| compound | symmetry | system | functional | remark | result | expt. |
|---|---|---|---|---|---|---|
| rhenium diboride | R-3m | (10-10) in-plane biaxial strain of +1.6% | DFT-r2SCAN | - | volume per atom 9.1 Å³/atom | unstrained ReB2 (P63/mmc): volume = 9.08 Å³/atom (diffraction) |
| infinite-layer SrCuO2 | P4/mmm | - | r2SCAN+rVV10 | - | density of electronic states g(E) within roughly 0.2 eV on either side of the Fermi level 0.173 states/eV per atom; Fermi velocity averaged over the Fermi surface 6.951 10⁵ m/s | - |
| Cs4Au2SbAs | Amm2 | - | DFT-r2SCAN | - | directional harmonic mean hole mass ⟨1/mh*⟩⁻¹ 1.135 mₑ | - |
| Al4BP5 | I-4m2 | - | PET-MAD-S 1.6 (machine-learned potential) | - | formation energy per atom -0.52 eV per atom | - |
| Sc3Ag2Zn | P4/mmm | - | DFT-HSE06 | - | density of electronic states g(E) within roughly 0.2 eV on either side of the Fermi level 0.520 states/eV per atom; shear modulus (VRH average) 40.56 GPa; Hill Young's modulus EH 104.5 GPa; C11 116.8 GPa; C12 64.12 GPa; C13 68.05 GPa | - |
| Ta3W2Nb | Cmm2 | - | MACE-MPA-0 (machine-learned potential) | - | shear modulus (VRH average) 63.29 GPa; Hill Young's modulus EH 174.3 GPa; polycrystalline Poisson's ratio ν (Hill average) 0.377; aggregate compressional wave velocity VP 4.498 km/s; transverse acoustic velocity vT in polycrystalline form 2.000 km/s; θD from elastic constants 258.5 K | - |
| cesium cyanide | Pmmn | - | TM | - | formation energy per atom -0.33 eV per atom | CsCN (Pm-3m): formation enthalpy = -121 kJ/mol, or -0.418 eV/atom (298.15 K) |
| Hf2SnSe6 | R-3 | - | r2SCAN+D3(BJ)+SOC | doubtful: it includes the strain energy of another functional's geometry | formation energy per atom -1.13 eV per atom | - |